tetragonal SnCuO$_2$ in P4mm, no. 99, +4.5% uniaxial strain along [001]; WC; electronic density of states near the Fermi level (within about 0.2 eV) 0.409 states/eV per atom; Fermi-surface average of v$_F$ 3.394 10⁵ m/s
rhombohedral AgHF$_2$ in R$\bar{3}$m, no. 166; DFT (r2SCAN); lowest zone-centre optic mode frequency (negative when imaginary) 102.1 cm⁻¹; one-third of the trace of the high-frequency dielectric tensor 2.299; mean long-wavelength refractive index 1.516
body-centered tetragonal ZnO; PBE+D3(BJ) (remark: without LO-TO splitting); ω$_{max}$(Γ) 564 cm⁻¹ [expt.: ZnO (P63mc): highest zone-centre phonon = 552 cm⁻¹ (the silent B1 mode, at 10 K, by inelastic neutron scattering, on a single crystal)]
tetragonal Ti$_2$HfPb$_3$O$_9$ in P4mm, no. 99; DFT (r2SCAN); calculated band gap 2.18 eV
PbSi3C3Sn in P3m1, +1.6% biaxial strain in the (0001) plane; r²SCAN+rVV10 (remark: doubtful: the k-mesh, or the interpolation on it, may be too coarse); electronic density of states near the Fermi level (within about 0.2 eV) 0.193 states/eV per atom
orthorhombic VZrO$_4$ in Pmc2$_1$, no. 26, spins ferromagnetic; rev-vdW-DF2+U; net magnetic moment μ 0.17 μB/atom
TiNi2In in Fm-3m; DFT-PBEsol; volume per atom 13.7 Å^3/atom
TiS2, sheet, on the lattice of VS2; hybrid DFT (HSE06); calculated band gap 0.00 eV
rhombohedral Ge$_9$Si in R3m, no. 160, -0.5% biaxial strain in the (0001) plane; PBE0 (remark: doubtful: the k-mesh, or the interpolation on it, may be too coarse); calculated minimum direct band gap 1.498 eV
tetragonal MnFeB$_2$ in I$\bar{4}$m2, no. 119; MACE-MPA-0 (machine-learned potential); lowest zone-centre optic mode frequency (negative when imaginary) 187.6 cm⁻¹
Mn2SeTe in R3m; DFT-PBE (remark: not the ground state); net magnetic moment μ 2.47 μB/atom
cubic Os$_2$KS$_6$ in Fd$\bar{3}$m, no. 227; DFT-PBE; volume per atom 24.1 Å^3/atom